DFT results

Within PBEsol, Sc3Ta3Al2N2 in Amm2 (+2% uniaxial strain along [100]) is found to have a lattice constant a of 8.785 Å, a length of lattice vector b of 3.197 Å, a unit-cell edge length c of 10.99 Å, a theoretical density of 8.172 g cm⁻³, a mean nearest-neighbor separation of 2.293 Å and a distance from nitrogen to the closest atom in its first coordination shell of 2.140 Å. kesterite-type SnZnCu<sub>2</sub>S<sub>4</sub> was studied in PBE, where its lattice constant a equals 5.470 Å, its unit-cell edge length c equals 10.94 Å, its theoretical density equals 4.460 g cm⁻³, its mean nearest-neighbor separation equals 2.345 Å, its distance from tin to the closest atom in its first coordination shell equals 2.470 Å and its distance from Sn to its farthest first-shell neighbor equals 2.470 Å. Experiment gives it a = 5.436, c = 10.835 Å (powder XRD) and a density of 4.6 g/cm³ (kesterite, X-ray density from cell and atomic weights, approximate). rhombohedral SnNi<sub>2</sub>Sc<sub>2</sub>S in R3m ((0001) biaxial strain, ε = +2%) was studied in PBEsol, where its lattice constant a equals 4.244 Å, its unit-cell edge length c equals 19.95 Å, its theoretical density equals 5.732 g cm⁻³, its mean nearest-neighbor separation equals 2.438 Å, its distance from sulfur to the closest atom in its first coordination shell equals 2.316 Å and its distance from S to its farthest first-shell neighbor equals 2.987 Å. orthorhombic ordered AuGa<sub>0.5</sub>Al<sub>1.5</sub> in Pmmm (under 6 GPa) was studied in PBE, where its lattice constant a equals 3.629 Å, its length of lattice vector b equals 3.921 Å, its unit-cell edge length c equals 7.650 Å, its theoretical density equals 8.306 g cm⁻³, its mean nearest-neighbor separation equals 2.646 Å and its distance from aluminum to the closest atom in its first coordination shell equals 2.630 Å. Ge5Si9 in R3m was studied in PBE, where its lattice constant a equals 3.935 Å, its unit-cell edge length c equals 67.42 Å, its theoretical density equals 3.394 g cm⁻³, its mean nearest-neighbor separation equals 2.391 Å, its distance from silicon to the closest atom in its first coordination shell equals 2.358 Å and its distance from Si to its farthest first-shell neighbor equals 2.430 Å. sinoite (Si<sub>2</sub>N<sub>2</sub>O) ((001) biaxial strain, ε = -0.8%) was studied in PBEsol, where its lattice constant a equals 8.859 Å, its length of lattice vector b equals 5.477 Å, its unit-cell edge length c equals 4.877 Å, its theoretical density equals 2.812 g cm⁻³, its mean nearest-neighbor separation equals 1.668 Å and its distance from oxygen to the closest atom in its first coordination shell equals 1.630 Å. Measurements on Si2N2O (Cmc21) find a = 8.891, b = 5.478, c = 4.83 Å (diffraction, on the paper's own axes). Measurements on unstrained Si2N2O (orthorhombic, Cmc21) find a density of 2.81 g/cm³ (theoretical density). trigonal Al<sub>2</sub>BN<sub>3</sub> in P3m1 (under 2 GPa) was studied in r2SCAN, where its lattice constant a equals 2.941 Å, its unit-cell edge length c equals 14.26 Å, its theoretical density equals 3.321 g cm⁻³, its mean nearest-neighbor separation equals 1.714 Å, its distance from nitrogen to the closest atom in its first coordination shell equals 1.513 Å and its distance from N to its farthest first-shell neighbor equals 1.886 Å. TaNbO5 in P2/m (-1% biaxial strain in the (010) plane) was studied in PBEsol, where its lattice constant a equals 6.132 Å, its length of lattice vector b equals 3.795 Å, its unit-cell edge length c equals 7.257 Å, its theoretical density equals 6.958 g cm⁻³, its mean nearest-neighbor separation equals 1.944 Å and its distance from tantalum to the closest atom in its first coordination shell equals 1.920 Å. Within PBE, Co in Fm-3m is found to have a lattice constant a of 3.525 Å, a theoretical density of 8.940 g cm⁻³ and a mean nearest-neighbor separation of 2.492 Å. Experimentally, it has a = 3.544 Å (β, fcc, 298 K) and a density of 8.7 g/cm³ (α, fcc, high-temperature phase). trigonal Hg<sub>3</sub>Cd<sub>2</sub>MgTe<sub>6</sub> in P3m1 was studied in r2SCAN, where its lattice constant a equals 4.639 Å, its unit-cell edge length c equals 22.63 Å, its theoretical density equals 6.365 g cm⁻³ and its mean nearest-neighbor separation equals 2.831 Å. ScBiFe2O6 in R3 (+1.5% biaxial strain in the (0001) plane) was studied in PBEsol, where its lattice constant a equals 5.362 Å, its unit-cell edge length c equals 13.38 Å, its theoretical density equals 6.901 g cm⁻³, its mean nearest-neighbor separation equals 2.000 Å, its distance from bismuth to the closest atom in its first coordination shell equals 2.322 Å and its distance from Bi to its farthest first-shell neighbor equals 2.422 Å. 21R-SiC in R3m was studied in PBE, where its lattice constant a equals 3.095 Å, its unit-cell edge length c equals 53.14 Å, its theoretical density equals 3.172 g cm⁻³, its mean nearest-neighbor separation equals 1.895 Å and its closest interatomic contact involving silicon equals 1.894 Å. Experiment gives it a = 3.08, c = 52.89 Å (21R). Experiment gives SiC (α (hexagonal), P63mc) a density of 3.21 g/cm³. In2SeS in P-6m2 (+3% biaxial strain in the (0001) plane) was studied in PBE+D3(BJ), where its lattice constant a equals 4.064 Å, its unit-cell edge length c equals 16.04 Å, its theoretical density equals 4.932 g cm⁻³, its mean nearest-neighbor separation equals 2.619 Å, its distance from indium to the closest atom in its first coordination shell equals 2.577 Å and its distance from In to its farthest first-shell neighbor equals 2.799 Å. Within PBE, rhombohedral Ti<sub>8</sub>C<sub>5</sub> in R-3m ((0001) biaxial strain, ε = -3.6%) is found to have a lattice constant a of 5.914 Å, a unit-cell edge length c of 15.17 Å, a theoretical density of 4.804 g cm⁻³, a mean nearest-neighbor separation of 2.085 Å, a distance from carbon to the closest atom in its first coordination shell of 2.076 Å and a distance from C to its farthest first-shell neighbor of 2.134 Å. Experimentally, unstrained Ti8C5 (trigonal ordered, R-3m) has a = 6.115, c = 14.9 Å. Within PBE, monoclinic Rh<sub>3</sub>Fe<sub>3</sub>AsP<sub>2</sub> in Pm (ε_[010] = +1.5%, uniaxial) is found to have a lattice constant a of 6.050 Å, a length of lattice vector b of 3.599 Å, a unit-cell edge length c of 6.071 Å, a theoretical density of 8.655 g cm⁻³, a mean nearest-neighbor separation of 2.330 Å and a distance from arsenic to the closest atom in its first coordination shell of 2.297 Å. CsHgBr3 in Pm-3m was studied in r2SCAN, where its lattice constant a equals 5.610 Å, its theoretical density equals 5.392 g cm⁻³, its mean nearest-neighbor separation equals 3.037 Å, its distance from mercury to the closest atom in its first coordination shell equals 2.805 Å and its distance from Hg to its farthest first-shell neighbor equals 2.805 Å. Measurements on it find a = 5.77 Å (perovskite). Within PBE, trigonal In<sub>6</sub>PAs<sub>3</sub>Sb<sub>2</sub> in P3m1 ((0001) biaxial strain, ε = -1.2%) is found to have a lattice constant a of 4.015 Å, a unit-cell edge length c of 21.35 Å, a theoretical density of 6.619 g cm⁻³, a mean nearest-neighbor separation of 2.851 Å and a (0001) out-of-plane strain of 1.394 %. Within PBEsol, monoclinic Cu<sub>5</sub>Ag<sub>3</sub>O<sub>4</sub> in Cm ((001) biaxial strain, ε = -1.5%) is found to have a lattice constant a of 6.185 Å, a length of lattice vector b of 5.886 Å, a unit-cell edge length c of 9.412 Å, a theoretical density of 6.965 g cm⁻³, a mean nearest-neighbor separation of 1.886 Å and a distance from silver to the closest atom in its first coordination shell of 2.078 Å. orthorhombic ZrSiO<sub>4</sub> in Cmmm was studied in PBEsol, where its lattice constant a equals 6.373 Å, its length of lattice vector b equals 6.551 Å, its unit-cell edge length c equals 2.958 Å, its theoretical density equals 4.929 g cm⁻³, its mean nearest-neighbor separation equals 1.857 Å and its distance from silicon to the closest atom in its first coordination shell equals 1.776 Å. In the lab, ZrSiO4 (zircon, I41/amd) shows a density of 4.7 g/cm³ (298 K). orthorhombic Mo<sub>2</sub>WSi<sub>6</sub> in C222 (ε_[010] = +1.6%, uniaxial) was studied in PBEsol, where its lattice constant a equals 4.575 Å, its length of lattice vector b equals 8.057 Å, its unit-cell edge length c equals 6.558 Å, its theoretical density equals 7.478 g cm⁻³, its mean nearest-neighbor separation equals 2.554 Å and its distance from molybdenum to the closest atom in its first coordination shell equals 2.561 Å. PdNi in R-3m (-1.5% biaxial strain in the (0001) plane) was studied in PBE, where its lattice constant a equals 2.659 Å, its unit-cell edge length c equals 12.85 Å, its theoretical density equals 10.46 g cm⁻³, its mean nearest-neighbor separation equals 2.635 Å, its distance from palladium to the closest atom in its first coordination shell equals 2.635 Å and its distance from Pd to its farthest first-shell neighbor equals 2.659 Å. cubic TaTiPb<sub>2</sub>O<sub>6</sub> in Fm-3m (under 4 GPa) was studied in PBEsol, where its lattice constant a equals 7.921 Å, its theoretical density equals 9.878 g cm⁻³ and its mean nearest-neighbor separation equals 2.139 Å. Within PBEsol, FePt2Ni in Cmmm (+2% biaxial strain in the (001) plane) is found to have a lattice constant a of 5.509 Å, a length of lattice vector b of 7.319 Å, a unit-cell edge length c of 2.659 Å, a theoretical density of 15.63 g cm⁻³, a mean nearest-neighbor separation of 2.648 Å and a distance from iron to the closest atom in its first coordination shell of 2.648 Å. In experiments on unstrained FePt2Ni (ferronickelplatinum, P4/mmm), the density is 15.39 g/cm³. cubic K<sub>3</sub>Sb in Fm-3m (under 1.5 GPa) was studied in PBEsol, where its lattice constant a equals 8.137 Å, its theoretical density equals 2.947 g cm⁻³, its mean nearest-neighbor separation equals 3.523 Å, its distance from antimony to the closest atom in its first coordination shell equals 3.523 Å, its distance from Sb to its farthest first-shell neighbor equals 3.523 Å and its dilatation ΔV/V equals -8.130 %. Experimentally, K3Sb (Fm-3m) at ambient pressure has a = 8.493 Å (powder). Experimentally, K3Sb (cubic, BiF3 type, Fm-3m) at ambient pressure has a density of 2.59 g/cm³ (X-ray density).